First-principles data

Ti$_4$Au$_4$C$_3$ (titanium gold carbide) (space group R-3m) | DFT-r2SCAN | density 11.23 g/cm³ | energy above competing phases -3 meV/atom | cohesive energy 5.70 eV/atom | states at Fermi level 0.28 per eV per atom
intermetallic Co$_3$OsIr$_2$ (space group P-62m) | DFT-r2SCAN | largest atomic moment 1.92 μB | magnetisation 0.00 T | size of the spin polarisation at Fermi level 0.00 % | lead of parallel spins over the best other order -53.8 meV per magnetic atom
MgCdZn2S4 (space group I-4) | r2SCAN+rVV10 | calculated band gap 2.62 eV
Zn$_4$Be$_3$Ge$_3$O$_{12}$S (space group P-43n) | DFT-r2SCAN | formation energy -2.04 eV per atom
Be$_2$SeS (space group P3m1) | DFT-HSE06 | calculated band gap 3.91 eV
ZrTaN$_3$ (zirconium tantalum nitride) (space group P6$_3$cm) | DFT-r2SCAN | density 8.39 g/cm³ | cohesive energy 7.02 eV/atom | states at Fermi level 0.184 per eV per atom
intermetallic Sc$_4$PbBi$_3$ (space group Pm-3m) | r2SCAN+rVV10 | formation energy -0.73 eV per atom
Ni(BF4)F (space group P4/n), (111) surface | r2SCAN+U+rVV10 | surface energy 0.67 J/m²
(01-1)-oriented Na$_2$Ba$_3$Sr$_3$Ca$_2$B$_6$N$_{12}$ surface (space group P-1) | DFT-r2SCAN (remark: may be polar) | surface energy 1.12 J/m²
SnTaS$_2$ (tin tantalum sulfide) (space group R-3m), (0001) surface plane | DFT-PBEsol | work function 5.88 eV
Sr5(PO4)3Cl (space group P63/m) | DFT-r2SCAN | volume 14.5 Å³ per atom [expt.: volume 14.44 Å³/atom (diffraction)]
CaGdO2 (space group R-3m), (0001) surface | DFT-r2SCAN | surface energy 1.10 J/m²
Pd$_4$Sb (palladium antimonide) (space group C2/m), (001) surface plane | the study of adsorption in HSE06+D4 (starting from r2SCAN's structures) | adsorption energy of H by HSE06+D4 -0.76 eV | adsorption energy of S by HSE06+D4 -0.75 eV | adsorption energy of H less that of S by HSE06+D4 0.00 eV
KAgSc2V4O14 (space group P21), (100) surface, slab: large | the study of adsorption in HSE06+D4 (starting from r2SCAN's structures) | adsorption energy of H2O by HSE06+D4 -0.91 eV
In4HfSe2S6 (space group R3m) | r2SCAN+rVV10 | net magnetic moment 0.00 μB per atom
V$_2$MoO$_7$ (vanadium molybdenum oxide) (space group Pa-3) | r2SCAN+U | formation energy -2.23 eV per atom
CaTb$_2$S$_4$ (calcium terbium sulfide) (space group I-42d) | DFT-HSE06 (remark: 4f levels left out) | calculated band gap 3.06 eV
Cs$_3$K(SO$_4$)Te (space group Pmn2$_1$) | DFT-HSE06 | formation energy -1.68 eV per atom
SrMgSbCl (space group R-3m) | r2SCAN+rVV10 | holes' distance to the next band at their edge 0.00 eV | holes' least distance to the next band, among the states near their edge 0.00 eV | distance from the holes' edge to the other spin's 0.00 eV
Tl$_6$W$_2$TeO$_{18}$ (space group P3) | r2SCAN+rVV10 | calculated band gap 1.08 eV
scheelite-type SrMoO4 (space group I41/a) | DFT-HSE06 | calculated least direct gap 5.23 eV
NaBa6GdZr2Ti6O24 (space group Cm) | DFT-r2SCAN | density 5.84 g/cm³ | energy above competing phases 37 meV/atom | cohesive energy 6.52 eV/atom
InGa$_2$AlO$_6$ (indium gallium aluminum oxide) (space group C2/m) | DFT-r2SCAN | formation energy -2.30 eV per atom
Ta$_2$W$_{15}$In$_2$Sb (tantalum tungsten indium antimonide) (space group Amm2) | DFT-r2SCAN | calculated band gap 0.00 eV
SnV$_2$I$_6$ (tin vanadium iodide) (space group R3m) | DFT-HSE06 | calculated band gap 2.55 eV
(001)-oriented Y$_5$SiSe$_4$ surface (space group I4/m) | DFT-r2SCAN (remark: on (001), nearest to Si and Y) | barrier to splitting adsorbed H2 in r2SCAN 0.63 eV | barrier to splitting gaseous H2 in r2SCAN 0.42 eV | energy of H2's fragments side by side in r2SCAN 0.19 eV | transition-state energy for splitting H2 in r2SCAN 0.42 eV
CoRh$_2$S$_4$ (cobalt rhodium sulfide) (space group C2/m) | r2SCAN+rVV10 | volume 15.0 Å³ per atom
(001)-oriented Ti$_4$Ge$_3$Sb$_5$ surface (space group P-42m) | DFT-r2SCAN | work function 4.82 eV
(As4S5)(S8)3 (space group P1) | r2SCAN+D4 | shear modulus 4 GPa | Young's modulus 10 GPa
larnite (Ca$_2$SiO$_4$) | GW (G0W0 from r2SCAN) | calculated band gap 7.86 eV
SrBeBiH (space group P63mc) | DFT-r2SCAN | formation energy -0.51 eV per atom
Sc$_7$Ta$_8$N$_{16}$ (scandium tantalum nitride) (space group R-3m) | DFT-r2SCAN | volume 11.1 Å³ per atom